Calculated properties

PET-OMAD-S (machine-learned potential) gives LaAuZn3 [#107] a volume of 19.5 Å³ per atom. GGA-PBEsol predicts that GaAlS2Se [#8] (+0.5% biaxial strain in the (100) plane) has a volume of 22.6 Å³ per atom. PET-OMAD-S (machine-learned potential) gives Pb2CdSnTe4 [#99] (-0.8% biaxial strain in the (110) plane) a volume of 30.8 Å³ per atom. vdW-DF gives Au3VTe4 [#215] a volume of 33.0 Å³ per atom. r2SCAN+D3(BJ) predicts that BSF [#156] has a volume of 13.5 Å³ per atom. HSE06+D3 predicts that BiTeF [#156] has a volume of 25.5 Å³ per atom. r2SCAN+D4 gives In7PAs6 [#160] a volume of 27.8 Å³ per atom. r2SCAN+SOC predicts that In2AlNAs2 [#156] has a volume of 22.0 Å³ per atom. GGA-PBEsol predicts that CaTaN2 [#166] has a volume of 11.8 Å³ per atom. EAM (force field) predicts that Pd2FeAu [#123] has a volume of 14.5 Å³ per atom. TM gives B4N2PAs [P3m1] (at 3 GPa) a volume of 9.0 Å³ per atom. r²SCAN predicts that Nb7Ir [#139] has a volume of 17.4 Å³ per atom. GGA-PBEsol gives Ag2ScAlO4 [#187] (2 + 2 superlattice) a volume of 12.3 Å³ per atom. MACE-MPA-0 (machine-learned potential) gives hexagonal cesium trichlorovanadate(II) (remark: not the ground state) a volume of 28.1 Å³ per atom. In experiments on CsVCl3 (P63/mmc), the volume is 27.28 Å³/atom (diffraction). r²SCAN gives CaMg2P2O8 [#148] a volume of 10.6 Å³ per atom. GGA-PBEsol predicts that LiPtH [#123] has a volume of 10.0 Å³ per atom. PET-MAD-S 1.6 (machine-learned potential) predicts that MgZnSSe [#186] has a volume of 22.8 Å³ per atom. rev-vdW-DF2 predicts that TaNbBi2 [#25] has a volume of 23.6 Å³ per atom. r²SCAN gives MnGaSn [I4mm] (+1% biaxial strain in the (001) plane) a volume of 18.7 Å³ per atom. TM predicts that RuGe2Al6 [P-62m] has a volume of 16.0 Å³ per atom. HSE predicts that YBiV2O8 [#119] has a volume of 13.8 Å³ per atom. GGA-PBEsol gives BaSr2Zn3O6 [C2] (at 3 GPa) a volume of 15.0 Å³ per atom. MACE-MPA-0 (machine-learned potential) predicts that NbCoSi [P4/nmm] has a volume of 13.6 Å³ per atom. DFT-LDA predicts that Mg5HgSe4Te2 [#156] has a volume of 28.5 Å³ per atom. SOGGA predicts that Na4Br3Cl [#221] has a volume of 24.8 Å³ per atom. PBEsol+D3(BJ) predicts that In2AlBN4 [#82] (-1% uniaxial strain along [110]) has a volume of 11.0 Å³ per atom. r²SCAN predicts that CdZn3Te2Se2 [#25] has a volume of 27.0 Å³ per atom. GGA-PBEsol gives Hg3PI3 [#6] a volume of 35.0 Å³ per atom. PET-MAD-S 1.6 (machine-learned potential) predicts that BSi2P [#122] (at 2 GPa) has a volume of 14.9 Å³ per atom. GGA-PBEsol gives Hf2S [P63/mmc] (-2.4% biaxial strain in the (10-10) plane) a volume of 18.4 Å³ per atom. MACE-MPA-0 (machine-learned potential) predicts that Ba2Au2SnAs [#187] has a volume of 30.5 Å³ per atom. PET-OMat-S (machine-learned potential) gives Rb3VO4 (rubidium orthovanadate) [#215] a volume of 23.6 Å³ per atom.